Computed values

We ran HSE on Hf3TiCr2Si4 (space group Amm2, orthorhombic) and found that its calculated energy band gap is 0.00 eV.

When Sc3ZnC (space group Cmcm, orthorhombic) (in the Sc3ZnO lattice) is calculated with HSE, the mean density of states in a window of roughly ±0.2 eV centred on E_F is 0.774 states/eV per atom.

When Ca2Ni6SnC (space group R-3m, rhombohedral) (ε_biax = -1.2% in the (0001) plane) is calculated with SevenNet-0 (machine-learned potential), the average volume per atom is 15.5 Å³/atom.

When Ru3PtAl4 (space group Pmmm, orthorhombic) is calculated with SevenNet-0 (machine-learned potential), the average volume per atom is 13.7 Å³/atom.

We ran HSE06+D3 on selenium monosulfide (SeS) (space group P1, triclinic) and found that its calculated direct gap E_g,dir is 3.054 eV.

We ran PBEsol+SOC on uranous-uranic oxide (U3O8) (space group Cmmm, orthorhombic) (initial structure: C222) (remark: doubtful) and found that its mean density of states in a window of roughly ±0.4 eV centred on E_F is 0.945 states/eV per atom, its maximum spin magnetic moment on a single atom is 0.404 Bohr magnetons and its magnitude of the largest atomic orbital magnetic moment is 0.572 Bohr magnetons.

When infinite-layer CaFeO2 (space group P4/mmm, tetragonal) (P = 4 GPa) is calculated with r²SCAN, the DOS spin polarization near E_F is -65.07 % and the maximum spin magnetic moment on a single atom is 3.290 Bohr magnetons.

When CdPb2SnS4 (space group C2/m, monoclinic) is calculated with GGA-PBEsol, the compression modulus is 64 GPa.

We ran HSEsol on WSnO4 (space group Pnna, orthorhombic) and found that its calculated direct gap E_g,dir is 2.175 eV. Measurements on WSnO4 (β, cubic, P213) find a band gap of 2.6 eV.

When C6H4ClP3 (space group P-1, triclinic) is calculated with rVV10, the crystallographic density D_x is 1.707 g/cm³, the average nearest-neighbor distance ⟨d_NN⟩ is 1.324 Å, the unit-cell edge length a is 6.863 Å, the lattice parameter b is 7.908 Å, the c is 8.775 Å and the first-shell ⟨d⟩ at the P site is 1.769 Å.

We ran GGA-PBEsol on L21 MnFe2Si (ε_biax = +1% in the (001) plane) and found that its magnetization M is 0.75 μB/atom. Experimentally, unstrained MnFe2Si (Fm-3m) has a saturation moment per atom of 0.65 μB (magnetization).

When Zn4S2SeTe (space group Aem2, orthorhombic) is calculated with r²SCAN, the effective mass of electrons is 0.15 m0.